First-principles data

Formula	Space group	System	Method	Computed VBM–CBM gap [eV]	experiment
tetragonal CaTiO3	I4/mcm	+0.75% uniaxial strain along [100]	r2SCAN	2.67	unstrained CaTiO3 (Pnma): band gap = 3.24 eV (powder, diffuse reflectance)
Cd$_{5}$Se$_{4}$Te	I$\bar{4}$m2, tetragonal	-	PBEsol	0.36	CdSe0.8Te0.2 (alloy, P63mc): band gap = 1.56 eV (film, optical absorption)
AlGa$_{3}$P$_{4}$	Amm2, orthorhombic	at 4.5 GPa	PBE	1.49	-
GeSi$_{2}$N$_{4}$	Pm, monoclinic	-	HSE06@PBE	5.21	-
Ti$_{2}$SnSrSe$_{6}$	P4/mmm, tetragonal	at 6 GPa	PBE	0.00	-
RbCs2AsBr6	Fm-3m, no. 225	-	LAK	3.23	-
NbTiN$_{2}$	C2/m, monoclinic	+0.75% uniaxial strain along [010]	rSCAN	0.00	-
HgNa$_{2}$O$_{2}$	I4/mmm, tetragonal	+0.8% biaxial strain in the (001) plane	PW91	1.73	-
AlIn$_{2}$ScO$_{6}$	R3, rhombohedral	-	HSE06	4.55	-
TiCrC2	R-3m	+0.8% biaxial strain in the (11-20) plane	r2SCAN	0.00	-
hafnium germanate	P$\bar{4}$m2, tetragonal	-	PBE0@PBE	3.11	-
Y$_{2}$GeSiO$_{7}$	Pm, monoclinic	-2% biaxial strain in the (001) plane	PBEsol	4.10	-
GeSiO$_{4}$	F$\bar{4}$3m, cubic	-	PBE0	6.72	-
NbNa$_{3}$O$_{8}$	I$\bar{4}$2m, tetragonal	-1% biaxial strain in the (001) plane	PW91	2.80	-
GeSi$_{3}$O$_{8}$	C2, monoclinic	-1.5% biaxial strain in the (001) plane	HSE06@PBE	6.62	-
ZnHgCl$_{4}$	-	nanosheet, +3% uniaxial strain in its plane, at right angles to a shortest lattice vector	revPBE	2.67	-
Hg3Sb	Pm-3m	on the lattice of In3Sb	LDA	0.00	-
Mg3Zn4O7	R3m	R3m order with 14% unlike pairs	SCAN	1.50	-
VCsAs$_{2}$Te$_{7}$	C2, monoclinic	-	HSE06	0.62	-
Na$_{6}$S$_{5}$O	P31m, trigonal	+3.6% biaxial strain in the (0001) plane	HSE06@PBE	2.14	-
MgKSb	P4/nmm, tetragonal	-2% biaxial strain in the (001) plane	HSE06@PBE	1.85	-
ZnHgNCl	P3m1, trigonal	on the lattice of CdZnNCl	PBE0	0.00	-
potassium magnesium hydride	Pm$\bar{3}$m, cubic	+1.5% biaxial strain in the (001) plane	r2SCAN	3.11	-
In$_{7}$PAs$_{6}$	R3m, rhombohedral	-	r2SCAN	0.00	-